Computed values

compound	space group	expt.	theory	result
monoclinic Na₂MnCrTe₄	P2/m, #10	-	r²SCAN+rVV10	N(EF) including spin-orbit coupling 0.30 per eV per atom
tetragonal La₂Zr₂O₅S₂	I4/mmm, #139	-	r²SCAN	average volume of lanthanum atoms by Bader partitioning 18.4 Å³; average volume of zirconium atoms by Bader partitioning 11.1 Å³; average volume of oxygen atoms by Bader partitioning 16.5 Å³; average volume of sulfur atoms by Bader partitioning 25.7 Å³
orthorhombic Ca₃Pd₃Zn₂	Cmcm, #63	-	r²SCAN	imaginary part of the dielectric constant due to interband transitions at 0.5 eV 76; imaginary part of the dielectric constant due to interband transitions at 0.75 eV 56; imaginary part of the dielectric constant due to interband transitions at 1 eV 31; imaginary part of the dielectric constant due to interband transitions at 1.25 eV 27; imaginary part of the dielectric constant due to interband transitions at 1.5 eV 21; imaginary part of the dielectric constant due to interband transitions at 2 eV 11
hexagonal SrNi₆Ga₄	P6̄m2, #187	-	r²SCAN	elastic constant C11 191 GPa; elastic constant C12 103 GPa; elastic constant C13 100 GPa; elastic constant C33 187 GPa; elastic constant C44 55.9 GPa
triclinic ZnGa₂Se₃S	P1, #1	-	r²SCAN	electron effective mass at 17° from [11̄1̄] 0.18 m0; me* at 18° from b 0.19 m0; effective mass of electrons at an angle of 19° to the normal of the ab plane 0.24 m0
rhombohedral NaAgMn₂Br₆	R3, #146	-	r²SCAN+U+rVV10	first-neighbor distance r(Mn–Br) 2.65 Å; first-neighbor distance r(Ag–Br) 2.75 Å; first-neighbor distance r(Na–Br) 2.83 Å
Ca2PaPuAs4	P2/m	-	r²SCAN+rVV10	calculated Eg (insulating spin channel) 0.80 eV
Ca2Pt3CuAs4	P-4m2	-	r²SCAN	plasma frequency ωp 4.07 eV; root mean square (RMS) electron velocity on the Fermi surface 6.95 ×10⁵ m/s; λ × ρ0 21.4 ×10⁻¹⁶ Ω m²; minimum plasma frequency 3.03 eV; Drude plasma energy (maximum over directions) 4.50 eV; ρλ along the most favorable axis 17.4 ×10⁻¹⁶ Ω m²
monoclinic Sr₄AuBi₂Sb₂	C2/m, #12	-	r²SCAN+rVV10	density of electronic states at εF 0.085 per eV per atom
monoclinic BaPb₅S₆	C2/m, #12	-	r²SCAN+rVV10	occupied S 3p band center relative to the valence band maximum -2.21 eV
triclinic C₁₁H₁₁NO₆	P1̄, #2	-	r²SCAN+rVV10	2p orbital population per C atom (occupied states) 2.7; occupied C 2p band center relative to the valence band maximum -4.35 eV; 1s orbital population per H atom (occupied states) 0.6; occupied H 1s band center relative to the valence band maximum -5.02 eV; 2p orbital population per O atom (occupied states) 4.6; occupied O 2p band center relative to the valence band maximum -3.41 eV
U2NpO6	P-3m1	-	r²SCAN+U	formation energy per atom -3.67 eV atom⁻¹
orthorhombic BaZn₃Al₂	Cmcm, #63	-	r²SCAN	L* (CIELAB colour) 85; a* coordinate in CIELAB color space -1; colour coordinate b* 1; chroma C* 1
triclinic LaBN₂	P1̄, #2	-	r²SCAN	5d orbital population per La atom (occupied states) 1.3; occupied La 5d band center relative to the valence band maximum -2.34 eV; 4f orbital population per La atom (occupied states) 0.2; occupied La 4f band center relative to the valence band maximum -1.43 eV; 2p orbital population per B atom (occupied states) 1.2; occupied B 2p band center relative to the valence band maximum -4.10 eV
Ti6CN	P-31c	-	r²SCAN	main component Vzz of the EFG tensor at Ti -6.80 ×10²¹ V/m²; (Vxx − Vyy)/Vzz at the Ti site 0.23; Ti NQCC (absolute value) 40.6 MHz; highest NQR transition frequency for Ti 8.66 MHz; main component Vzz of the EFG tensor at C -0.19 ×10²¹ V/m²; (Vxx − Vyy)/Vzz at the C site 0.00
triclinic Cm₂SiO₄(CO₃)	P1̄, #2	-	r²SCAN	2p orbital population per C atom (occupied states) 1.4; occupied C 2p band center relative to the valence band maximum -6.51 eV; 2p orbital population per O atom (occupied states) 4.9; occupied O 2p band center relative to the valence band maximum -3.05 eV
tetragonal Sc₂MnPtC	P4/mmm, #123	-	r²SCAN	real part of the dielectric constant at a wavelength of 633 nm 0.48; optical dielectric constant (imaginary part, 633 nm) 11
K3Ca2PdO6	C2/m	-	r²SCAN	magnetization 0.066 T; spin polarization at the Fermi level -100 %
triclinic Na₂SnSi₂O₇	P1̄, #2	-	r²SCAN	5s orbital population per Sn atom (occupied states) 0.6; occupied Sn 5s band center relative to the valence band maximum -7.09 eV; 5p orbital population per Sn atom (occupied states) 0.9; occupied Sn 5p band center relative to the valence band maximum -4.40 eV; 3p orbital population per Si atom (occupied states) 0.9; occupied Si 3p band center relative to the valence band maximum -3.94 eV
C9H5O5Re	P-1	volume = 12.25 Å³/atom (183 K, diffraction)	r²SCAN+rVV10	V/N 11.5 Å³ per atom
CeCo3B2	P6/mmm	-	r²SCAN	5d-projected local density of states at the Fermi level per eV per cerium atom 0.59; 4f-projected local density of states at the Fermi level per eV per cerium atom 1.01; 3d-projected local density of states at the Fermi level per eV per cobalt atom 0.21; 2p-projected local density of states at the Fermi level per eV per boron atom 0.081
trigonal MgAg₃Zn₈	P3m1, #156	-	r²SCAN	K0 94 GPa
cubic tribarium silicate (Ba₃SiO₅)	P4̄3m, #215	-	r²SCAN	n-type DOS effective mass 0.44 m0; effective DOS Nc (T = 300 K) 7.3e+18 cm⁻³; energy distance from the lowest conduction band to the next 0.63 eV; effective mass (holes) 1.2 m0; hole density-of-states effective mass 8.5 m0; effective DOS Nv (T = 300 K) 6.2e+20 cm⁻³
hexagonal AuSc₃N₂	P6₃/mmc, #194	-	r²SCAN	real part of the dielectric constant at a wavelength of 633 nm -2.4; optical dielectric constant (imaginary part, 633 nm) 10